Calculated properties

compound	symmetry	functional	remark	ΔHf [eV atom⁻¹]	experiment
SbB4N5	I-4	RPA@r2SCAN	doubtful: it includes the strain energy of another functional's geometry	-0.17	-
BAl₄AsSb₄	Imm2, #44	PET-OMAD-S (machine-learned potential)	-	0.04	-
Al₄ZnAs₄Te	R3m, #160	DFT-r2SCAN	-	-0.59	-
PtRhV₄	F4̄3m, #216	RPA@r2SCAN	-	-0.25	-
Pt5ZnSi	P4/mmm	DFT-HSE06	-	-0.63	-
C₆H₈N₂O₂Te	P2₁/c, #14	rVV10	-	-0.15	-
Ni₅Sc₄Y	P4/mmm, #123	DFT-PBEsol	-	-0.46	-
La2Ni2O5	Pbam	DFT-PBEsol	-	-2.33	-
Al₆N₅As	R3, #146	rSCAN	doubtful: it includes the strain energy of another functional's geometry	-1.28	-
Zn₃CdSe₃Te	R3m, #160	DFT-r2SCAN	-	-0.73	-
stannite-type ZnAg₂GeS₄	-	DFT-r2SCAN	-	-0.46	ZnAg2GeS4 (phase not stated): formation enthalpy -449.2 kJ/mol (298.15 K, from equilibrium with GeS, GeS2 and ZnS, extrapolated from about 500 K, EMF of galvanic cells)
Y4BiSb3	Cmmm	DFT-HSE06	doubtful: it includes the strain energy of another functional's geometry	-1.33	-
C7H8N4S	P21	r2SCAN+rVV10	doubtful: it includes the strain energy of another functional's geometry	-0.07	-
ordered Sn₁.₅Si₁.₅N₄	Pm, #6	DFT (LDA)	doubtful: it includes the strain energy of another functional's geometry	-0.62	-
Al₈N₂AsP₃Sb₂	C2, #5	SCAN	doubtful: it includes the strain energy of another functional's geometry	-0.65	-
SnPt₆W	P4/mmm, #123	DFT-HSE06	-	-0.34	-
Ga₃AgIr₄	P4/mmm, #123	DFT-r2SCAN	-	-0.21	-
Zn₄SrSb₄	I4/m, #87	PET-OMAD-S (machine-learned potential)	-	-0.14	-
rubidium dichloroiodide (RbICl₂)	P6₃/mmc, #194	DFT-HSE06	-	-1.19	RbICl2 (Pnma): formation enthalpy -491.3 kJ/mol (powder, reaction calorimetry with aqueous silver nitrate)
Hg₃PbSeTe₃	Pmm2, #25	DFT-r2SCAN	-	-0.22	-
Ni₂RuCo₇	P3m1, #156	DFT-PBEsol	-	0.06	-
BaCaPH	P63mc	LAK	-	-1.04	-
Au₄MnNb₅	P4/mmm, #123	DFT-PBEsol	-	-0.12	-
Ga₂Hf₃	P4/mbm, #127	PET-OMat-S (machine-learned potential)	-	-0.44	-
AuC₆F₅	Cmcm, #63	DFT-r2SCAN	doubtful: it includes the strain energy of another functional's geometry	-0.71	-
GaInPAs	Pmm2	DFT-r2SCAN	-	-0.40	-
Pt₃Ti₂	Immm, #71	SCAN+rVV10	doubtful: it includes the strain energy of another functional's geometry	-1.14	-
Ni5InAs	P4/mmm	DFT-r2SCAN	-	-0.19	-
Pt₂Fe₃	I4/mmm, #139	r2SCAN+rVV10	doubtful: it includes the strain energy of another functional's geometry	-0.17	-
NbAg₃S₃Se	R3m, #160	LAK	doubtful: it includes the strain energy of another functional's geometry	-0.62	-
GaIn₆P₇	R3, #146	GAM	-	-0.11	-
PdScNS	P4/mmm, #123	mBEEF	-	-0.84	-